formula; space group; system; experiment; functional; remark; result
CdCl2-type NiO₂; -; -; -; rVV10; -; hole mass (harmonic mean over directions) 3.358 m_e
Ge₂STe(100) surface; P2₁/m, monoclinic; 5.8 Å slab; -; hybrid DFT (HSE06); -; "mean distance to the nearest neighbour 2.536 Å; distance between the film's outermost nuclei 3.121 Å; shortest distance between two atoms 2.346 Å"
ZrTa₂Ir₂Ga₂(101̄1) surface; R3̄m, rhombohedral; 3.7 Å slab; -; hybrid DFT (HSE06); -; computed band gap 0.00 eV
FeAsTe(100) surface; P2₁/c, monoclinic; 11.2 Å slab; -; DFT (PBEsol); -; electron affinity 4.77 eV
Pb₂SSe(110) surface; I4₁/amd, tetragonal; 10.6 Å slab; bulk PbS0.5Se0.5 (alloy, Fm-3m): band gap = 0.33 eV (300 K); TASK; -; computed band gap 0.93 eV
Mn₄AlFeCo₂C₈; C2, monoclinic; -; -; DFT (r2SCAN); doubtful; "largest spin moment on one atom 2.174 μB; energy of mixing from Mn2FeCoC4 and Mn2AlCoC4 in the I-4 structure -6.069 meV/atom"
Ba₂GaSe(001) surface; Cmcm, orthorhombic; 9.1 Å slab; -; PET-OMAD-S (machine-learned potential); -; surface energy 0.52 J/m²
HfZrSbAs; P-6m2; neutral Hf vacancy, 32-atom cell, from the pure elements; -; PET-MAD-S 1.6 (machine-learned potential); -; formation energy 1.66 eV
TaWS₂Se₂; P3m1, trigonal; neutral antisite S on the W sublattice (S_W), 24-atom host supercell, chemical potentials taken from the elemental phases; -; r²SCAN+rVV10; doubtful: it includes the strain energy of another functional's geometry; formation energy 5.71 eV
Hf₈Ni₄AsP₃; Cm, monoclinic; -; -; hybrid DFT (HSE06); -; volume 16.4 Å³ per atom
HfNb2WC4; Cm; -; -; DFT (r2SCAN); -; elastic Debye temperature 643.9 K
VMn₂Al₅(100) surface; I4/mmm, tetragonal; 7.6 Å slab; -; DFT (r2SCAN); doubtful; "density of states within about 0.2 eV of the Fermi level 0.441 states/eV per atom; spin polarisation near the Fermi level -18.87 %; largest spin moment on one atom 3.462 μB"